Na₂CdSn₃O₈ (R-3m, rhombohedral)
functional: HSE
volume: 14 Å³/atom

SnPN₃ (P2₁, monoclinic)
functional: HSE
lattice thermal conductivity along a at 300 K by the Boltzmann equation in HSE06: 11.79 W/(m K)
lattice thermal conductivity along b at 300 K by the Boltzmann equation in HSE06: 16.00 W/(m K)
lattice thermal conductivity along c at 300 K by the Boltzmann equation in HSE06: 12.25 W/(m K)
free path beyond which half of the heat is carried at 300 K by the Boltzmann equation in HSE06: 195.1 nm
mean lattice thermal conductivity with one isotope of each element at 300 K by the Boltzmann equation in HSE06: 14.02 W/(m K)
share of the heat-carrying phonons' scattering that is by four-phonon collisions at 300 K by the Boltzmann equation in HSE06: 7.2 %

Sr₅Al₆O₁₄ (Cmc2₁, orthorhombic), (112) surface
functional: r²SCAN
remark: may be polar
surface energy: 1.3 J/m2

CdAlSbTe (R3m, rhombohedral)
functional: r²SCAN+rVV10
lattice thermal conductivity along a at 300 K by the Boltzmann equation in r2SCAN: 9.03 W/(m K)
lattice thermal conductivity along b at 300 K by the Boltzmann equation in r2SCAN: 9.03 W/(m K)
lattice thermal conductivity along c at 300 K by the Boltzmann equation in r2SCAN: 6.47 W/(m K)
free path beyond which half of the heat is carried at 300 K by the Boltzmann equation in r2SCAN: 53.0 nm
mean lattice thermal conductivity with one isotope of each element at 300 K by the Boltzmann equation in r2SCAN: 8.33 W/(m K)
share of the heat-carrying phonons' scattering that is by four-phonon collisions at 300 K by the Boltzmann equation in r2SCAN: 21.6 %

Lu₂Mo₃O₁₂ (Pbcn, orthorhombic)
functional: r²SCAN with independent particles and HSE06's gap, where absorption reaches 1 per μm
remark: by direct transitions alone, 0.09 eV above the indirect gap
photon energy at which absorption reaches 1 per μm: 5.57 eV

AgZn₂BO₄ (I-42m, tetragonal)
functional: r²SCANh, of the electrons alone, at long wavelengths
birefringence: 0.042
refractive index: 2.002

Ag₂Ga₂TeSe₃ (C2, monoclinic), (110) surface
functional: r²SCAN+rVV10
surface energy: 0.5 J/m2

Y₂Cu₂Si₃ (Cmcm, orthorhombic), spin-orbit: if heavy
functional: anisotropic Eliashberg theory in r²SCAN
superconducting temperature by anisotropic Eliashberg theory in r2SCAN, with any correction for spin-orbit coupling: 0.0 K

WCo₇ (P-6m2, hexagonal)
functional: r²SCAN
volume: 11 Å³/atom

SrGeOSe₂ (P2₁2₁2₁, orthorhombic)
functional: AMSET without the carriers' screening of phonons (r²SCAN's bands fitted to HSE06's, with spin-orbit coupling)
mobility of electrons at 900 K by AMSET: 6 cm²/(V s)
peak power factor with electrons at 900 K by AMSET: 1.2 μW/(cm K²)
Seebeck coefficient with 10¹⁹ electrons per cm³ at 900 K by AMSET: -302 μV/K
peak figure of merit with electrons at 900 K for an assumed lattice: 0.10
mobility of electrons at 900 K by AMSET along the second-best axis: 6 cm²/(V s)
rate at which polar phonons scatter electrons in the pure crystal at 900 K: 585.8 per ps

Y₄Ga₃Ge (Pmm2, orthorhombic)
functional: r²SCAN
remark: the magnetic order is undecided
largest atomic moment: 0.13 μB
magnetisation: 0.08 T
size of the spin polarisation at Fermi level: 4 %
lead of parallel spins over the best other order: 9 meV per magnetic atom

Pt₅Se₄ (P2₁/c, monoclinic)
functional: r²SCAN
volume: 19 Å³/atom
experiment: volume 18.35 Å³/atom (diffraction)